Calculated properties

[PBE] CdMnTe₂ (112̄0) (P3̄m1, trigonal), 8.5 Å film: maximum spin magnetic moment on a single atom = 4.283 μB
[WC] CaCoNiAs2 (I-4m2), (100) surface, 6.0 Å film (remark: doubtful): maximum spin magnetic moment on a single atom = 0.001 μB
[r2SCAN] C (Fd-3m), neutral H interstitial, 54-atom cell: maximum spin magnetic moment on a single atom = 0.135 μB
[PBE+D3(BJ)] Al₂SeS (P6̄m2, hexagonal), phosphorus-on-sulfur substitution, 1 in 8: maximum spin magnetic moment on a single atom = 0.153 μB
[optB88-vdW] MoTe4Br (P-1), Cl substituting for Te (site 3 of 4), 1 in 16: maximum spin magnetic moment on a single atom = 0.318 μB
[PBEsol] BaNiSe2 (R-3m): maximum spin magnetic moment on a single atom = 1.112 μB
[rev-vdW-DF2] CdBe₃SSe₃ (R3m, rhombohedral), antimony-on-sulfur substitution, 1 in 4: maximum spin magnetic moment on a single atom = 0.202 μB
[PBEsol] Fe2AlO4 spinel (Fd-3m): maximum spin magnetic moment on a single atom = 3.822 μB
[HSE06] Hf₄Zr₆AlVN₁₂ (C2, monoclinic): maximum spin magnetic moment on a single atom = 1.932 μB
[HSE06+D3(BJ)-ATM] TiVO₄ (010) (Pmn2₁, orthorhombic), 11.1 Å film: maximum spin magnetic moment on a single atom = 1.012 μB
[PBEsol] beta-pearl ash (C2/c, monoclinic), neutral interstitial copper, 36-atom cell (remark: doubtful: the result may have an error that comes from the set-up or the analysis): maximum spin magnetic moment on a single atom = 0.122 μB
[r2SCAN] PaS₂ (Fm3̄m, cubic): maximum spin magnetic moment on a single atom = 0.884 μB
[r2SCAN+rVV10] TiFeI6 (R3) (remark: doubtful): maximum spin magnetic moment on a single atom = 3.714 μB
[PBEsol] hexagonal gadolinium(III) oxide (0001) (P3̄m1, trigonal), 11.5 Å film: maximum spin magnetic moment on a single atom = 6.878 μB
[r2SCAN] alpha-gallium(III) fluoride, neutral vacancy on the gallium sublattice, 32-atom cell: maximum spin magnetic moment on a single atom = 0.494 μB
[r2SCAN] TiClF (P63/mmc), (11-20) surface, 6.1 Å film: maximum spin magnetic moment on a single atom = 0.927 μB
[PBEsol] Sr₂FeO₃Cl (P4/nmm, tetragonal): maximum spin magnetic moment on a single atom = 3.495 μB [expt.: ordered moment 3.929 μB (for Fe, 4 K, neutron powder diffraction)]
[LDA] MnFe₂Al (R3̄m, rhombohedral): maximum spin magnetic moment on a single atom = 1.962 μB
[PBE] lutetium orthotantalate (P2/c, monoclinic), iridium-on-tantalum substitution, 1 in 4 (remark: doubtful): maximum spin magnetic moment on a single atom = 1.086 μB
[r2SCAN] CrF3 (R-3c), neutral Cr interstitial, 32-atom cell (remark: doubtful): maximum spin magnetic moment on a single atom = 3.357 μB
[PBE] wurtzite GaN (P63mc), neutral Ga vacancy, 36-atom cell: maximum spin magnetic moment on a single atom = 0.440 μB
[LDA] tolbachite (copper dichloride), two-dimensional (2D) nanosheet, 1 layer: maximum spin magnetic moment on a single atom = 0.374 μB
[PBE+rVV10L+U] chromium orthoniobate (I4₁md, tetragonal): maximum spin magnetic moment on a single atom = 2.857 μB
[PBEsol] RbCeOSe (Pmm2, orthorhombic), under +1.2% of biaxial strain in the (001) plane (on the ordered crystal's own axes): maximum spin magnetic moment on a single atom = 0.758 μB
[PBEsol+U] rutile manganous fluoride: maximum spin magnetic moment on a single atom = 4.675 μB [expt.: ordered moment 5.12 μB (for Mn, neutron powder diffraction)]
[r2SCAN] IrCo₃Si₄ (R3, rhombohedral), neutral antisite silicon on the iridium sublattice, 32-atom cell: maximum spin magnetic moment on a single atom = 0.129 μB
[PBE] Cd₂MnS₃ (010) (Imm2, orthorhombic), 6.0 Å film: maximum spin magnetic moment on a single atom = 4.619 μB
[PBE] InGaCuO₄ (R3m, rhombohedral): maximum spin magnetic moment on a single atom = 0.625 μB
[PBEsol] Fe₃Ge (111) (Pm3̄m, cubic), 6.2 Å film: maximum spin magnetic moment on a single atom = 2.223 μB
[PBE] TeO2 (P43212), F substituting for O, 1 in 16 (remark: doubtful): maximum spin magnetic moment on a single atom = 0.421 μB
[vdW-DF-C09] FeAl2O4 (Fd-3m): maximum spin magnetic moment on a single atom = 3.456 μB
[PW91+U] half-Heusler GdPtBi: maximum spin magnetic moment on a single atom = 6.892 μB [expt.: ordered moment 7.6 μB (half-Heusler (MgAgAs type), for Gd, 0 K, neutron powder diffraction)]